First-principles data

Measurements on MoBr3 (Pmmn) find a = 6.06, b = 11.423, c = 6.595 Å (diffraction, on the paper's own axes). MoBr3 in Pmmn was studied in RPBE (remark: it relaxed far from the starting structure), where its lattice parameter along the a axis equals 6.222 Å, its cell length b equals 14.122 Å and its c-axis lattice parameter equals 8.178 Å.
As measured, CoTiO3 (R-3) has a formation enthalpy of -291.5 kcal/mol (298 K). rhombohedral CoTiO3 in No. 148 was studied in BLYP, where its E_f equals -2.2 eV atom⁻¹.
Within B3LYP, RbTi2(PO4)3 in R-3c is found to have an E_f of -2.8 eV atom⁻¹.
Within PBE+D3, monoclinic Bi2CdS4 in No. 12 is found to have an E_f of -0.5 eV atom⁻¹.